At the DFT-r2SCAN level, the (10-10) surface of ScNbN2 (space group P63/mmc) shows a surface energy of 2.41 J m⁻².
According to DFT-HSE06, CaNd₂Al₂O₇ (space group No. 139) has an average volume per atom of 11.4 A^3/atom.
At the r²SCANh level, Lu2WO6 (space group P2/c) shows a calculated band gap of 4.48 eV.
At the DFT-r2SCAN level, CsPd2GeAs (space group P21/m) shows an average volume per atom of 26.9 A^3/atom.
According to DFT-HSE06, R-Nb₂O₅ has a calculated Eg (direct) of 4.35 eV. In experiments on Nb2O5 (orthorhombic, Pbam), the band gap is 3.5 eV.
According to DFT-r2SCAN, CaLa7Bi7TeO32 (space group P2) has a bulk modulus of 117 GPa.
According to DFT-r2SCAN, Nb₂O (space group No. 162) has a ρ of 8.17 g cm⁻³, a cohesive energy Ec of 6.51 eV/atom and a DOS at EF of 0.418 per eV per atom.
According to DFT-r2SCAN, Gd₄Lu₂Al₉SiO₂₃N (space group No. 5) (remark: the magnetic order is undecided) has a net spin moment of 0.00 μ_B/atom.
According to the study of a defect (r²SCAN+rVV10, against HSE06's band edges, with one trapped carrier's self-interaction removed), Li on Be's site in MgBeTe2 (space group Pna21) has a defect formation energy at mid-gap under the most favorable growth conditions of -0.23 eV.
At the r²SCAN+U level, NiAs-type MgO shows a net spin moment of 0.00 μ_B/atom.
According to DFT-r2SCAN, ZrTe₂ (space group No. 62) has a formation energy of -0.96 eV/atom. As measured, ZrTe2 (P-3m1) has a formation enthalpy of -294.1 kJ/mol (powder, 298.15 K, fluorine combustion calorimetry).
According to r²SCAN+rVV10, Nb₃Se₈Br₄ (space group No. 68) has a maximum local magnetic moment of 0.40 μB, a magnetization of 0.00 T and an energy advantage of parallel spin alignment over the best alternative arrangement of -2 meV per magnetic atom.
At the DD-r²SCANH with spin-orbit coupling level, ZnUO₄ (space group No. 14) shows a calculated band gap of 3.69 eV.
At the DFT-r2SCAN level, a (010) slab of MgMnTa₄O₁₂ (space group No. 65) shows an ionization potential of 6.10 eV.
At the r²SCAN+rVV10 level, InGa₂AlTe₄ (space group No. 156) shows a ρ of 5.15 g cm⁻³, a formation energy ΔEcp relative to the most competing phases of 18 meV atom⁻¹ and a cohesive energy Ec of 3.23 eV/atom.
At the an optimally tuned hybrid (PBE-based) level, scheelite-type BaMoO₄ (space group No. 88) shows a tuned short-range Fock exchange fraction α of 26.0 % and a ⟨r²⟩ − ⟨r⟩² of the Wannier function used for tuning of 3.72 Å².
According to r²SCAN+rVV10, a (0001) slab of TiSeS (space group No. 164) has a surface energy of 0.17 J m⁻².
According to DFT-r2SCAN, Ti₂CBi (space group No. 166) has a ρ of 8.15 g cm⁻³, a cohesive energy Ec of 5.41 eV/atom and a DOS at EF of 0.684 per eV per atom.
At the DFT-r2SCAN level, the (001) surface of Pt14CuGe (space group P2) shows a surface energy of 1.49 J m⁻².
At the DFT-r2SCAN level, Ba₄Cu₅Ag (space group No. 12) (remark: the magnetic order is undecided) shows a maximum local magnetic moment of 0.02 μB, a magnetization of 0.01 T and a magnitude of the spin polarization at the Fermi level of 15 %.
According to DFT-r2SCAN, Tl₂ZnSnS₄ (space group No. 121) has a net spin moment of 0.00 μ_B/atom.
At the DFT-r2SCAN level, NbVC₂ (space group No. 166) shows an average volume per atom of 10.1 A^3/atom.
At the DFT-HSE06 level, Na₂Ba₂(O₂)₃ (space group No. 14) shows a calculated Eg (direct) of 4.92 eV and a calculated band gap with SOC of 4.81 eV.
According to r²SCAN+rVV10, a (100) slab of Na₅WSbSe₈ (space group No. 43) has a surface energy of 0.30 J m⁻².